DFT results

NbRuRhCu (P4mm); DFT (r2SCAN); heat of formation -0.26 eV atom⁻¹
LiF (Fm-3m), at 3 GPa; GLLB-SC (remark: doubtful); reciprocal of the direction-averaged inverse hole effective mass 2.778 m_0
ordered In0.5Ga0.5N (R-3m), -2% biaxial strain in the (0001) plane; PBEsol on HSE06 bands with spin–orbit coupling; electron mobility (directional average, 300 K) 703.0 cm2/V·s; electron mobility μn (avg. in strained plane, T = 300 K) 687.6 cm2/V·s; electron mobility μ⊥ (perpendicular to the strained plane, T = 300 K) 733.6 cm2/V·s; hole mobility at room temperature averaged over x, y and z 71.30 cm2/V·s; mean mobility of holes parallel to the strained plane at room temperature 87.58 cm2/V·s
ZrSiC2 (P3m1); HSE06@PBE; calculated smallest valence-to-conduction band gap at the same k-point 1.578 eV
TiMoC (R3m); DFT (PBEsol) (remark: without LO-TO splitting); highest optical phonon frequency at Γ 693 cm⁻¹
cubic antiperovskite Ca3NSb, -3% biaxial strain in the (111) plane, other dimensions held; DFT (r2SCAN); reciprocal of the direction-averaged inverse hole effective mass 0.192 m_0; elastic strain energy 21.77 meV/atom; average in-plane stress (tensile positive) -5.489 GPa
AlCu (P63/mmc); PW91; volume 15.6 Å3/atom [expt.: AlCu (C2/m): volume 14.03 Å³/atom (diffraction)]
WNbCSi (Pmm2); DFT (PBEsol); average DOS within approximately ±0.2 eV of the Fermi level 0.442 states/eV per atom; Fermi-surface average of vF 4.132 10⁵ m/s; intraband plasma frequency ωp (isotropic average) 4.336 eV; ⟨ρλ⟩ (orientational average) 13.60 10⁻¹⁶ Ω m²
Ta2RuCu (P4mm); DFT-LDA; average DOS within approximately ±0.2 eV of the Fermi level 0.489 states/eV per atom; Fermi-surface average of vF 3.933 10⁵ m/s
YMgGe (P63/mmc); DFT (r2SCAN); volume 21.6 Å3/atom
sphalerite-type cadmium selenide, +1.6% biaxial strain in the (111) plane; DFT-LDA; volume 28.2 Å3/atom [expt.: unstrained CdSe (P63mc): volume 28.05 Å³/atom (diffraction)]
ScAl2N3 (I-4m2); optB88-vdW; conduction-band effective mass 0.48 m_0